First-principles data

formula; space group; system; functional; remark; result; measured
cubic TlCl; Fm3̄m; -; AM05; -; volume 32 A^3/atom; TlCl (Pm-3m): volume 29.68 Å³/atom (diffraction)
inverse spinel CdIn₂O₄; Imma; +0.75% biaxial strain parallel to (001); PBEsol; -; volume 14 A^3/atom; unstrained CdIn2O4 (Fd-3m): volume 13.75 Å³/atom (diffraction)
trigonal LaYSc₂O₆; P3̄m1; -0.5% biaxial strain parallel to (0001); MACE-MPA-0 (machine-learned potential); -; "E_strained − E_unstrained 0.501 meV per atom; average in-plane stress (tensile positive) -1.105 GPa"; -
tetragonal In₂Al₃As₅; I4̄m2; +0.75% [100]/[001] shear strain; PBEsol; -; "average nearest-neighbour interatomic distance 2.498 Å; shortest Al–neighbor distance in the first coordination shell 2.467 Å; maximum first-shell bond length around aluminum 2.487 Å"; -
monoclinic In₃Al₂P₃As₂; Cm; +1.5% equibiaxial strain in (001), other strain components zero; PBEsol; -; electron effective mass 0.07 m_e; -
bct Sn; I4/mmm; -; GFN1-xTB (tight binding); -; volume 20 A^3/atom; volume 29.51 Å³/atom (diffraction)
Ru3Co4Ni; Amm2; -; PW91; -; "density of states within about 0.2 eV of the Fermi energy 1.176 states/eV per atom; spin polarisation of the electronic states near the Fermi level -3.36 %; highest spin magnetic moment among all atomic sites 1.459 Bohr magnetons"; -
WSeTe; -; freestanding sheet, uniaxially strained by +1% along a shortest lattice vector, transverse dimensions unchanged; PBEsol; -; "E_strained − E_unstrained 1.124 meV per atom; uniaxial membrane stress (negative in compression) 1.083 N/m"; -
cubic Ba₂YNbO₆; Fm3̄m; -; PBEsol; -; "VRH Poisson's ratio 0.267; longitudinal acoustic velocity (polycrystalline average) 6.463 km s⁻¹; isotropic aggregate VS 3.646 km s⁻¹; elastic-constant Debye temperature TD 491.3 K"; -
MgMn2Se4; Fd-3m; spins ferromagnetic; HSE03; -; magnetic moment per atom 0.6 Bohr magnetons per atom; -
half-Heusler LiMgP; -; -0.5% strain applied along the [110] axis; PBEsol; -; volume 18 A^3/atom; -
monoclinic AgCu₂Ge; Pm; -3% strain applied along the [010] axis; r2SCAN; -; calculated band gap 0.0 eV; -
Ba3SrTaNbO9; P3m1; -; PBE; doubtful: it includes the strain energy of another functional's geometry; formation enthalpy -2.9 eV atom⁻¹; -
perovskite KZnF₃; -; -2.25% strain applied along the [001] axis; PBE; -; "E_strained − E_unstrained 2.438 meV per atom; uniaxial stress σ (positive in tension) -2.359 GPa"; -
3R-CaGe2; R-3m; -; MACE-MPA-0 (machine-learned potential); -; volume 24 A^3/atom; -
A15 Ta₃Sn; -; -; MACE-MPA-0 (machine-learned potential); without LO-TO splitting; ω_max(Γ) 134 cm-1; -
Re2S3Se; -; sheet; r2SCAN+rVV10; doubtful: the cells may differ in a second way, such as a distortion that only some of them made, so their differences needn't come from the stated change; work function φ 4.6 eV; -
rhombohedral Zn₄C₃; R3̄m; -; PBE; -; formation enthalpy 1.1 eV atom⁻¹; -
tetragonal SrAl₄; I4/mmm; +3% strain applied along the [001] axis; PBE+D3(BJ); -; wavenumber of the lowest-lying optical phonon at the Brillouin zone centre (negative if imaginary) 83.05 cm-1; -
trigonal Sn₄PtS₁₀; P3̄m1; -; rev-vdW-DF2; -; "theoretical density 4.982 g cm⁻³; average nearest-neighbour interatomic distance 2.555 Å; cell length a 3.663 Å; lattice parameter c 28.41 Å; mean bond length between the S site and its 3 nearest neighbours 2.555 Å"; -
tetragonal Ba₂CaWO₆; I4/m; +2.4% biaxial strain parallel to (110); GLLB-SC; doubtful; directional harmonic mean hole mass ⟨1/mh*⟩⁻¹ 6.187 m_e; -
rhombohedral In₃Ga₃WO₁₂; R3; -2% biaxial strain parallel to (0001); HSE06@PBE; -; calculated lowest direct band-gap energy E_dir 3.773 eV; -
tetragonal zircon BiVO4; I41/amd; +2.4% uniaxial strain along [110], other dimensions held; PBE; -; "wavenumber of the lowest-lying optical phonon at the Brillouin zone centre (negative if imaginary) 39.51 cm-1; mean electronic dielectric constant ε∞ 5.599; orientationally averaged refractive index in the long-wavelength limit 2.366"; unstrained BiVO4 (phase not stated): refractive index 2.45 (single crystal, at 670 nm, mean refractive index)
cubic GaAlO₃; Pm3̄m; -; PBE; -; formation enthalpy -1.6 eV atom⁻¹; -